First-principles data

formula  symmetry  case  method  result  measured
W2S3Se  No. 8  ultrathin sheet, thickness 1 layer  DFT-LDA  calculated min. direct gap 1.774 eV  -
CdSnO3(100) surface  No. 62  8.4-Å-thick slab  HSEsol  calculated min. direct gap 2.404 eV  bulk CdSnO3 (Pnma): band gap 3.0 eV (powder)
KInO2(11-20) surface  No. 194  6.6-Å-thick slab  HISS  calculated min. direct gap 4.056 eV  -
Cu2GeSe3(010) surface  No. 36  10.1-Å-thick slab  HISS  calculated min. direct gap 1.783 eV  bulk Cu2GeSe3 (Imm2): band gap 0.78 eV
HgZn4S2Te3  R3m  (11-20) surface, 4.1 Å film  hybrid DFT (HSE06)  calculated min. direct gap 3.114 eV  -
LaZnSi(100) surface  No. 119  4.2-Å-thick slab  hybrid DFT (HSE06)  calculated min. direct gap 0.442 eV  -
PbSn2Te3(010) surface  No. 71  12.7-Å-thick slab  HISS+SOC  calculated min. direct gap 0.618 eV  -
LiZnPO4(100) surface  No. 82  4.7-Å-thick slab  hybrid DFT (HSE06)  calculated min. direct gap 5.707 eV  -
Ba3Sc2Bi4  C2/m  -  HSEsol  calculated min. direct gap 0.991 eV  -
LiCaAs(001) surface  No. 62  7.8-Å-thick slab  DFT (r2SCAN)  calculated min. direct gap 1.064 eV  -
In5P4Sb  No. 8  -  MS-B86bl  calculated min. direct gap 0.267 eV  -
RhAsP  No. 4  -  hybrid DFT (HSE06)  calculated min. direct gap 0.933 eV  -
La3Ti2N6  -  thin (101)-oriented layer, ~8 Å thick, indexed on the ordered crystal's axes, outermost Ti replaced by V  HISS  calculated min. direct gap 1.829 eV  -
MgSnP(0001) surface  No. 166  9.1-Å-thick slab  DFT (PBEsol)  calculated min. direct gap 0.210 eV  -
At  No. 64  -  r2SCAN+D3(BJ)-ATM  calculated min. direct gap 1.076 eV  -
HfZrTi2Se8  No. 12  ultrathin sheet, 2 monolayers  HSE06+D3(BJ)  calculated min. direct gap 0.511 eV  -
WMo2S6  No. 8  -  GW (G0W0 from r2SCAN)  calculated min. direct gap 1.417 eV  -
Sr2ZnNAs(010) surface  No. 11  8.0-Å-thick slab  hybrid DFT (HSE06)  calculated min. direct gap 1.502 eV  -
CsLiPbSe2  -  thin (001)-oriented layer, ~10 Å thick, indexed on the ordered crystal's axes, outermost Cs replaced by Tl  mTASK  calculated min. direct gap 2.338 eV  -
Nb3TeCl7  P-3m1  sheet, 1 layer  HISS  calculated min. direct gap 2.076 eV; directionally averaged hole effective mass (harmonic mean) 5.031 m0  -
MgCd2SSe2(11-20) surface  No. 156  3.9-Å-thick slab  DFT (PBEsol)  calculated min. direct gap 2.014 eV  -
RbSnInCl6(11-20) surface  No. 149  10.6-Å-thick slab  hybrid DFT (HSE06)  calculated min. direct gap 4.171 eV  -
SrAgBi  F-43m  (110) surface, 12.5 Å film  HISS+SOC  calculated min. direct gap 0.492 eV  -
AgHS  No. 39  ultrathin sheet, 2 monolayers  GW (G0W0 from r2SCAN)  calculated min. direct gap 3.576 eV  -